Computed values

[GGA-PBEsol] niobium disulfide (100) surface (P4_2/mnm, no. 136), 9.0 Å slab: workfunction = 5.5 eV
[GGA-PBEsol] cupric oxide (101) surface (P4_2/mmc, no. 131), 7.7 Å slab: workfunction = 5.6 eV [experiment: CuO (C2/c): work function 5.34 eV (photoemission)]
[r²SCAN] alpha-LiBi (110) surface, 11.8 Å slab (remark: doubtful): workfunction = 4.0 eV
[GGA-PBE] ordered PtGe0.5Si0.5 (100) surface (Pmn2_1, no. 31), 7.2 Å slab: workfunction = 4.8 eV
[GGA-PBE] HfNi2Si2 (100) surface (I4/mmm, no. 139), 3.7 Å slab: workfunction = 4.4 eV
[GGA-PBE] CrMo3C2N2 (11-20) surface (P-6m2, no. 187), 4.2 Å slab (remark: doubtful): workfunction = 4.1 eV
[GGA-PBE] ordered Sc0.8Al0.2N (100) surface (C2/m, no. 12), 18.2 Å slab: workfunction = 3.2 eV
[DFT-LDA] PtNiSi2 (Pmn21), (100) surface, 5.3 Å film: workfunction = 4.8 eV
[GGA-PBEsol] iridium oxide (100) surface (P4_2/mnm, no. 136), 9.0 Å slab: workfunction = 6.4 eV
[MS2] TiNiGe (100) surface (Pnma, no. 62), 12.4 Å slab: workfunction = 2.9 eV
[GGA-PBE] InGaTe2, Pb substituting for Ga in a sheet, 1 in 9: workfunction = 4.6 eV
[PBE+D3] TeI, Se substituting for I (2-fold site) in a sheet, 1 in 16: workfunction = 5.3 eV
[GGA-PBEsol] GeAsSe, neutral As vacancy in a sheet, 24-atom cell (remark: doubtful): workfunction = 4.6 eV
[RPBE] bcc potassium (111) surface, 16.8 Å slab (remark: doubtful: the k-mesh, or the interpolation on it, may be too coarse): workfunction = 2.0 eV [experiment: K (Im-3m): work function 2.3 eV]
[r²SCAN] V5S4 (110) surface (I4/m, no. 87), 6.3 Å slab: workfunction = 3.6 eV
[GGA-PBE] FeB-type TiSi (Pnma), (001) surface, 7.5 Å film: workfunction = 4.1 eV
[GGA-PBEsol] Ti2CN (R-3m), (11-20) surface, 8.9 Å film: workfunction = 3.4 eV
[r²SCAN] calcium diantimonide, film, in (010) orientation,, approximately 9 Å thick: workfunction = 3.9 eV
[GGA-PBEsol] PtNiGe2 (010) surface (Pmc2_1, no. 26), 6.1 Å slab: workfunction = 4.7 eV
[GGA-PBEsol] fluorite-type Al2Cu (111) surface (Fm-3m, no. 225), 13.2 Å slab: workfunction = 4.2 eV
[rVV10] ThCo2Si2 (100) surface (I4/mmm, no. 139), 4.0 Å slab: workfunction = 4.3 eV
[GGA-PBE] MnNbAs2 (10-10) surface (P-3m1, no. 164), 6.2 Å slab: workfunction = 4.8 eV
[GGA-PBE] PdNiSi (10-10) surface (P-62m, no. 189), 5.3 Å slab: workfunction = 4.7 eV
[GGA-PBEsol] HfPdSi (Pnma), (010) surface, 7.8 Å film: workfunction = 4.4 eV